DFT results

r2SCAN+U predicts that LiMnAsO4 (space group Pnma) has a largest atomic moment of 4.24 μB, a magnetisation of 0.00 T and a lead of parallel spins over the best other order of -14 meV per magnetic atom.

an optimally tuned hybrid with spin-orbit coupling gives AgZn3GaS5 (space group P1) a calculated band gap of 3.4 eV.

phonons at Γ and the response to a field (r2SCAN) gives Cu2ZnGeTe2S2 (space group P1) (temperature: 300, bands: hse06, carriers: electrons, doping: 19) a static permittivity, as AMSET was given it of 14.1 and a polar phonon's effective energy of 29 meV.

HSE predicts that ilmenite-type MnGeO3 (space group R-3) has a highest vibration at Γ, without the longitudinal shift, in HSE06 of 712 cm⁻¹, a scattering efficiency of the strongest Raman line above 50 cm⁻¹ in HSE06 of 172.0 10⁻⁹ per cm and steradian, a scattering efficiency of all the Raman lines above 50 cm⁻¹, longitudinal ones aside, in HSE06 of 261.0 10⁻⁹ per cm and steradian, a share of the strongest Raman line in the spectrum's area, in HSE06 of 66 % and a frequency of the strongest Raman line in HSE06 of 712 cm⁻¹.

r2SCAN+rVV10 gives Rb2Zn5Sb4 (space group Cmcm, orthorhombic) a density of 5.68 g/cm³, an energy above competing phases of -2 meV/atom, a cohesive energy of 2.24 eV/atom and a states at Fermi level of 0.02 per eV per atom.

r²SCAN gives gamma-TiCu (space group P4/nmm, tetragonal) a density of 6.53 g/cm³, an energy above competing phases of -9 meV/atom and a states at Fermi level of 0.59 per eV per atom. As measured, TiCu (amorphous) has a density of 6.25 g/cm³.

Boltzmann equation in r2SCAN predicts that ordered Ge0.125Si0.875 (space group P-43m, cubic) has a share of the lattice thermal conductivity that is tunnelling between modes at 300 K by the Boltzmann equation in r2SCAN of 0.00 %, a ratio of the best direction's lattice thermal conductivity to the worst's at 300 K by the Boltzmann equation in r2SCAN of 1.00, a lattice thermal conductivity in its worst direction at 300 K by the Boltzmann equation in r2SCAN of 68.61 W/(m K), a mean width of the phonons, as a share of their frequency, at 300 K by the Boltzmann equation in r2SCAN of 0.30 % and a mean lattice thermal conductivity in r2SCAN at 300 K of 68.61 W/(m K).

Boltzmann equation in the hybrid HSE06, with Ru's mass set to 31 predicts that beta-ruthenium tetraphosphide (space group P-1, triclinic) (temperature: 300, mass of: Ru, mass: 31.0) has a mean lattice thermal conductivity at 300 K by the Boltzmann equation in HSE06, with one element's mass changed of 45.94 W/(m K), a lattice thermal conductivity in its best direction at 300 K by the Boltzmann equation in HSE06, with one element's mass changed of 48.82 W/(m K), a lattice thermal conductivity in its worst direction at 300 K by the Boltzmann equation in HSE06, with one element's mass changed of 43.26 W/(m K), a ratio of the best direction's lattice thermal conductivity to the worst's at 300 K by the Boltzmann equation in HSE06, with one element's mass changed of 1.13, a mean lattice thermal conductivity with one isotope of each element at 300 K by the Boltzmann equation in HSE06, with one element's mass changed of 46.36 W/(m K) and a mean width of the phonons, as a share of their frequency, at 300 K by the Boltzmann equation in HSE06, with one element's mass changed of 0.22 %.

r2SCAN+rVV10 gives Cs2Ag2F5 (space group P4/mmm, tetragonal) (remark: the magnetic order is undecided) a largest atomic moment of 0.07 μB, a magnetisation of 0.01 T, a size of the spin polarisation at Fermi level of 12 % and a lead of parallel spins over the best other order of 1 meV per magnetic atom.

r²SCAN gives inverse perovskite Ba3GeO (space group Pnma, orthorhombic) a lattice thermal conductivity along a at 300 K by the Boltzmann equation in r2SCAN of 1.06 W/(m K), a lattice thermal conductivity along b at 300 K by the Boltzmann equation in r2SCAN of 1.12 W/(m K), a lattice thermal conductivity along c at 300 K by the Boltzmann equation in r2SCAN of 1.15 W/(m K), a free path beyond which half of the heat is carried at 300 K by the Boltzmann equation in r2SCAN of 9.2 nm, a mean lattice thermal conductivity with one isotope of each element at 300 K by the Boltzmann equation in r2SCAN of 1.11 W/(m K) and a share of the heat-carrying phonons' scattering that is by four-phonon collisions at 300 K by the Boltzmann equation in r2SCAN of 10.8 %. Experimentally, Ba3GeO (Pnma) has a thermal conductivity of 0.77 W/(m K) (polycrystal, 80.4% dense, 300 K, less the electrons' part, laser flash).

r²SCAN gives kesterite Ag2ZnSnTe4 a formation energy of -0.3 eV/atom.

G0W0 with spin-orbit coupling predicts that Mg2HgCdSe4 (space group I-4, tetragonal) has a calculated band gap of 2.4 eV.

r2SCAN+U+rVV10 gives CuMn3Br8 (space group C2/m, monoclinic) a share of the positive part of the expansion at 300 K that modes with a negative Grüneisen parameter cancel, by r2SCAN+U of 0.00 %, a mean linear thermal expansion at 300 K in the full quasi-harmonic approximation by r2SCAN+U of 30.2 10⁻⁶/K and a product of Young's modulus and the square of r2SCAN+U's mean linear expansion at 300 K with dispersion forces of 15.1 J/(m³ K²).

HSE predicts that barium pentatitanate (BaTi5O11) (space group P2_1/c, monoclinic) has a calculated least direct gap of 4.29 eV.

r²SCAN predicts that ScHf2NbCo8 (space group R3m, rhombohedral) has a formation energy of -0.2 eV/atom.

r²SCAN gives a (021)-oriented surface of SrPtIn4 (space group Cmcm, orthorhombic) a surface energy of 0.8 J/m2.